DFT results

crystal & symmetry & case & method & remark & result & measured \\
\hline
KNa2MgH5 & Immm, no. 71 & - & HSE06+BSE & - & binding energy of the lowest direct exciton 0.904 eV; refractive index at 589 nm with excitons 2.027 & - \\
Sr4S3O & C2/m & - & r2SCAN+rVV10 & - & mean electron effective mass 0.65 electron masses & - \\
BiSbOS2 & P4/nmm, no. 129 & under biaxial strain of -3% in the (001) plane & r2SCAN+D3(BJ) & - & energy relative to the unstrained cell 26.00 meV/atom; mean in-plane stress, positive in tension -7.001 GPa & - \\
MgLaNO & P4/mmm & - & hybrid DFT (HSE06) & - & calculated smallest direct gap 1.621 eV & - \\
AgAlSnTeS3 & P1, no. 1 & - & DFT (r2SCAN) & - & formation energy -0.62 eV per atom & - \\
YPdRhGe2 & I-4m2, no. 119 & - & PET-OMat-S (machine-learned potential) & - & shear modulus (Hill average) 43.25 GPa; Young's modulus (Hill average) 115.8 GPa; elastic constant C11 159.3 GPa; elastic constant C12 80.81 GPa; elastic constant C13 104.5 GPa; elastic constant C33 195.2 GPa & - \\
TiPdGe & F-43m & - & DFT-LDA & - & calculated smallest direct gap 1.542 eV & - \\
AlGa3Sb4 & P-43m & - & hybrid DFT (HSE06) & - & calculated band gap 1.07 eV & - \\
ordered Mg0.25Hg0.25Zn0.5Te & P-4m2, no. 115 & - & PBEsol+D3 & - & formation energy -0.31 eV per atom & - \\
Ta2V3Cu & R-3m & - & DFT (PBEsol) & - & volume 14.3 Å³ per atom & - \\
ordered Mg0.5Zn0.5O & P4/nmm, no. 129 & external pressure of 4.5 GPa & revPBE0 & - & calculated band gap 4.73 eV & Mg0.5Zn0.5O (alloy, P63mc): band gap = 4.5 eV (film) \\
ordered CsCl0.5Br0.5 & P4/mmm, no. 123 & - & hybrid DFT (HSE06) & - & volume 46.8 Å³ per atom & - \\
SrBi2S6 & P-31m & - & hybrid DFT (HSE06) & - & calculated band gap 0.79 eV & - \\
PbLaO2F & P21/m, no. 11 & - & r2SCANh & - & volume 19.8 Å³ per atom & - \\
ordered Ga0.75Al0.25P & Cm, no. 8 & - & GFN1-xTB (tight binding) & without LO-TO splitting & highest zone-center phonon frequency 392 cm⁻¹ & - \\
Na2InGaH4 & Amm2 & +2.4% uniaxial strain along [001], other dimensions held & PET-OMat-S (machine-learned potential) & - & lowest optical phonon at the zone centre (negative if imaginary) 46.21 cm⁻¹ & - \\
MgSiAsP & I212121, no. 24 & - & DFT (PBEsol) & - & hole mass (harmonic mean over directions) 0.281 m_e; shear modulus (Hill average) 29.34 GPa; Young's modulus (Hill average) 76.99 GPa; Poisson's ratio (Hill average) 0.312; longitudinal speed of sound in a polycrystal 5.989 km/s & - \\
Ta3Sn & Cmcm, no. 63 & - & DFT (PBEsol) & - & density of states within about 0.2 eV of the Fermi level 0.840 states/eV per atom & - \\
ZnInGaTeS3 & P1 & - & DFT (PBEsol) & - & formation energy -0.59 eV per atom & - \\
NaRb2TlBr6 & R-3, no. 148 & constrained to the NaRb2TlCl6 lattice & DFT (r2SCAN) & - & static dielectric constant 7.6 & - \\
ordered Ga0.5Al0.5BP2 & Amm2, no. 38 & - & DFT (PBEsol) & doubtful & mean electronic relative permittivity 10.69; long-wavelength refractive index (mean over directions) 3.269 & - \\
LaRh2PdB & P4/mmm, no. 123 & - & PBEsol+DMFT & - & largest lasting moment of a d shell in the paramagnet 0.021 μB; largest instantaneous moment of a d shell 1.198 μB; mass enhancement of the quasiparticles 1.053 & - \\
ordered Mo0.25W0.75O3 & Cm, no. 8 & - & hybrid DFT (HSE06) & - & mean distance from W to its 6 nearest neighbours 1.927 Å; mean distance from Mo to its 6 nearest neighbours 1.925 Å & - \\
β-white P & - & external pressure of 1 GPa & rVV10 & - & lowest optical phonon at the zone centre (negative if imaginary) 24.13 cm⁻¹ & - \\